formula & symmetry & method & E$_{form}$ [eV/atom] & expt. \\
\hline
neodymium hexaboride & Pm$\bar{3}$m & r²SCAN+D4 & -0.55 & formation enthalpy -327 kJ/mol (at 298 K) \\